crystal; space group; system; method; result; experiment
hexagonal Gd2O3; P-3m1; -; MACE-MPA-0 (machine-learned potential); volume 14.4 Å³ per atom; Gd2O3 (Ia-3): volume = 15.70 Å³/atom (diffraction)
trigonal Ta2SnPbS4; P-3m1; periodic 1/1 multilayer; PBEsol; formation energy -0.95 eV per atom; -
tetragonal Zr2NiPtGe2; P-4m2; periodic 3/3 multilayer; PBEsol; formation energy -0.92 eV per atom; -
monoclinic Pb2Sn2SeSTe2; Pm; periodic 1/1 multilayer; PBE; formation energy -0.40 eV per atom; -